Computed values

1. tetragonal CaNiCoC₂ (I4̄m2): HISS lowest q = 0 optical phonon frequency ν_opt (minus sign if imaginary) 114.7 cm-1
2. IrInS4 (P2/m): PBE0 V/N 19.3 A^3/atom
3. monoclinic LiScTiCoCu₂Al₃ (Pm): DFT (r2SCAN) mean distance between the titanium site and the 11 closest atoms 2.771 Å
4. Ni2Cu4Al (R3m), -1.6% biaxial strain in the (0001) plane: DFT (PBEsol) density of states within about 0.2 eV of the Fermi energy 0.623 states/eV per atom, largest local magnetic moment (spin contribution) 0.258 Bohr magnetons, strain energy 6.435 meV atom⁻¹, direction-averaged in-plane stress σ_ip (positive for tension) -5.788 GPa
5. monoclinic ordered In₀.₅Ga₀.₅P₀.₇₅As₀.₂₅ (Pm), biaxially strained by +0.75% in the (001) plane: DFT (r2SCAN) calculated E_g (direct) 0.613 eV
6. cubic Mn₄Rh₄Ir₃RuSi₄ (P4̄3m): HISS net spin moment 1.20 Bohr magnetons per atom
7. cubic Ta₂MoOs (Fm3̄m), biaxially strained by +1.5% in the (111) plane: DFT (PBEsol) V/N 16.2 A^3/atom
8. cubic ZrMnIrGe (F4̄3m): MACE-MPA-0+D3(BJ) (machine-learned potential) (remark: without LO-TO splitting) highest-frequency Γ mode without LO–TO splitting 215 cm-1
9. tetragonal CdSn₄Se₅ (I4/mmm): DFT (r2SCAN) ΔE_f -0.45 eV per atom
10. rhombohedral Zr₂Ti₃Cr (R3̄m): DFT (LDA) (remark: doubtful: it includes the strain energy of another functional's geometry) ΔE_f 0.13 eV per atom
11. NbRuCo (P63/mmc): HSE12 (remark: without LO-TO splitting) highest-frequency Γ mode without LO–TO splitting 275 cm-1
12. Ca3WO6 (P21/c): RS-DDH calculated bandgap energy 5.32 eV; vs observed: band gap 3.6 eV (powder, diffuse reflectance)
13. NbW2S6 (Cm), on the lattice of NbW2Se6: hybrid DFT (HSE06) calculated bandgap energy 0.00 eV
14. triclinic C₈H₂₈F₆N₂O₄V₂ (P1̄), pressurized to 0.5 GPa: PET-OMat-S+D3(BJ) (machine-learned potential) lowest q = 0 optical phonon frequency ν_opt (minus sign if imaginary) 47.85 cm-1
15. B2 TiAu (Pm-3m), at 7.5 GPa: DFT (PBEsol) (remark: doubtful) net spin moment 0.22 Bohr magnetons per atom
16. hexagonal SrAg₄Zn (P6̄m2), biaxially strained by +1% in the (0001) plane: hybrid DFT (HSE06) (remark: doubtful) density of states within about 0.2 eV of the Fermi energy 0.390 states/eV per atom
17. tetragonal Cr₃Pt₅ (P4/mmm): DFT (r2SCAN) density ρ 15.87 g/cc, average nearest-neighbor distance ⟨d_NN⟩ 2.661 Å, lattice parameter along the a axis 2.828 Å, lattice parameter c 14.80 Å, mean distance between the chromium site and the 12 closest atoms 2.724 Å
18. tetragonal Pd₂AgSn (P4/mmm): TM V/N 16.4 A^3/atom
19. tetragonal Mg₂CuGaSe₄ (I4̄), pressurized to 6 GPa: GLLB-SC hole effective mass (harmonic mean over directions) 0.509 m_0
20. trigonal NbW₂MoS₈ (P3m1), uniaxial [11̄00] strain of +2.4%, laterally clamped: DFT (r2SCAN) density of states within about 0.4 eV of the Fermi energy 0.196 states/eV per atom
21. hexagonal TiW₂ (P6₃/mmc): DFT (PBEsol) density of states within about 0.4 eV of the Fermi energy 0.595 states/eV per atom, polycrystalline shear modulus in the Voigt-Reuss-Hill approximation 83.05 GPa, Hill-averaged Young's modulus 222.2 GPa, C11 368.1 GPa, C12 166.1 GPa, C13 159.2 GPa
22. tetragonal UCuP₂ (I4/mmm), biaxially strained by +1.5% in the (001) plane: DFT (r2SCAN) net spin moment 0.49 Bohr magnetons per atom; vs observed: UCuP2 (I4/mmm): net moment 0.245 μB/atom (by magnetic measurements, on a single crystal)
23. Tl2Cu2ZrSe4 (C2/m), +1% biaxial strain in the (001) plane: DFT (r2SCAN) calculated bandgap energy 0.32 eV
24. cubic LaSm₃N₄ (Pm3̄m), -3.6% uniaxial strain parallel to [110]: DFT (PBEsol) spin polarization P close to the Fermi level 98.53 %, largest local magnetic moment (spin contribution) 5.069 Bohr magnetons, strain energy 13.06 meV atom⁻¹, σ_uniaxial (tensile > 0) -7.197 GPa
25. orthorhombic ordered TaGa₀.₇₅Al₀.₂₅ (Pmm2): hybrid DFT (HSE06) calculated bandgap energy 0.00 eV
26. rhombohedral BiSb (bismuth antimonide) (R3m): BEEF-vdW V/N 36.2 A^3/atom
27. cubic Ba₃SnO₅ (P4̄3m): G0W0+BSE refractive index at 589 nm including excitonic effects 1.977
28. orthorhombic Cd₃STe₂ (Imm2), biaxially strained by -1% in the (001) plane: DFT (r2SCAN) V/N 31.5 A^3/atom
29. triclinic MgAg₂SiTe₃S (P1): TASK calculated E_g (direct) 2.183 eV
30. orthorhombic Sc₄Sb₃Se (Pmm2): DFT (r2SCAN) V/N 24.9 A^3/atom
31. tetragonal BeCu₂TiTe₄ (I4̄): PET-MAD-S 1.6 (machine-learned potential) ΔE_f -0.36 eV per atom
32. cubic Ca₂Ta₂O₇ (calcium pyrotantalate) (Fd3̄m), uniaxial [110] strain of +1%, laterally clamped: hybrid DFT (HSE06) average nearest-neighbor distance ⟨d_NN⟩ 2.054 Å, minimum first-shell distance around O 1.971 Å, maximum first-shell O–neighbour separation r_max 2.272 Å